## ZrPt8 (I4/mmm)
r²SCAN results
density of states within about 0.4 eV of the Fermi level: 0.805 states/eV per atom

## MgBa$_{3}$O (Pm-3m, #221), (001) biaxial strain, ε = -1%
HSE results
volume: 35.1 Å³/atom

## AlGaP$_{2}$ (P-4m2, #115), (001) biaxial strain, ε = -0.5%
GFN1-xTB (tight binding) results
energy relative to the unstrained cell: 0.358 meV/atom
mean in-plane stress, positive in tension: -0.522 GPa

## SnZnCu$_{2}$Se$_{4}$ (I-42m, #121)
r²SCAN results
lattice constant a: 5.690 Å
lattice constant c: 11.42 Å
density: 5.635 g/cm³
mean distance to the nearest neighbour: 2.438 Å
experimental value: a = 5.692 Å (polycrystal, powder X-ray diffraction), density = 5.67 g/cm³ (stannite, 298 K)

## HgNa$_{2}$SiS$_{4}$ (I-42m, #121)
r²SCAN results
hole mass (harmonic mean over directions): 1.334 m_e

## InAl$_{3}$AsBi$_{3}$ (Amm2, #38)
MGGAC results
calculated smallest direct gap: 0.600 eV

## BaPd2Ge (R-3m)
DFT-LDA results
density of states within about 0.2 eV of the Fermi level: 0.591 states/eV per atom

## Al$_{2}$AgAsSe$_{2}$ (I-4m2, #119)
optB88-vdW results
shear modulus (Hill average): 20.56 GPa
Young's modulus (Hill average): 55.05 GPa
elastic constant C11: 99.39 GPa
elastic constant C12: 24.30 GPa
elastic constant C13: 45.36 GPa

## Mg₆SeSTe₄ (C2/m)
HSE results
calculated band gap: 1.13 eV

## Pb$_{2}$SeTe (P4/nmm, #129), (001) biaxial strain, ε = +0.8%
r²SCAN results
lowest optical phonon at the zone centre (negative if imaginary): -51.44 cm⁻¹

## HgPbSe$_{2}$ (P3m1, #156)
SOGGA11 results
remark: without LO-TO splitting
highest zone-center phonon: 149 cm-1

## B$_{4}$P$_{2}$AsSb (R3m, #160)
OFR2 results
volume: 13.8 Å³/atom

## Pb$_{4}$AtI$_{7}$ (Cm, #8)
rVV10 results
bulk modulus: 17 GPa

## BaSrSe₂O₆ (R3̄)
GGA-PBEsol results
lowest optical phonon at the zone centre (negative if imaginary): 73.31 cm⁻¹
mean electronic relative permittivity: 3.300
long-wavelength refractive index (mean over directions): 1.817
birefringence (extraordinary less ordinary index): -0.154

## AuLa (Cmcm, #63)
HISS+SOC results
calculated band gap: 0.00 eV

## GaCa$_{2}$IO$_{6}$ (R3, #146)
LAK results
hole mass (harmonic mean over directions): 3.280 m_e

## IrRbS$_{2}$ (R-3m, #166)
GGA-PBEsol results
formation energy: -0.44 eV/atom

## Sc2CoPd (P4/mmm)
rMS-RPBEl results
density of states within about 0.2 eV of the Fermi level: 0.397 states/eV per atom
mean Fermi velocity: 6.345 10⁵ m/s
spin polarisation near the Fermi level: 30.65 %
largest spin moment on one atom: 1.291 μB

## TiNbZn (Imm2)
GGA-PBEsol results
Poisson's ratio (Hill average): 0.294
longitudinal speed of sound in a polycrystal: 5.714 km/s
transverse speed of sound in a polycrystal: 3.084 km/s
elastic Debye temperature: 407.1 K

## TiCu$_{3}$NaS$_{4}$ (P-43m, #215)
GGA-PBEsol results
bulk modulus: 59 GPa

## TaAlBa$_{2}$O$_{6}$ (Fm-3m, #225), 8 GPa
DSH results
calculated smallest direct gap: 6.451 eV

## Zr$_{2}$Si (P6$_{3}$/mmc, #194)
r²SCAN results
density: 6.151 g/cm³
mean distance to the nearest neighbour: 2.797 Å
lattice constant a: 4.792 Å
lattice constant c: 5.716 Å
mean distance from the Zr site to its first shell of neighbours: 3.031 Å
experimental value: Zr2Si (I4/mcm): density = 5.8 g/cm³

## V$_{3}$B$_{4}$ (Immm, #71)
PET-OMAD-S (machine-learned potential) results
remark: without LO-TO splitting
highest zone-center phonon: 892 cm-1

## GaMoW (I4mm, #107)
GGA-PBEsol results
elastic Debye temperature: 372.9 K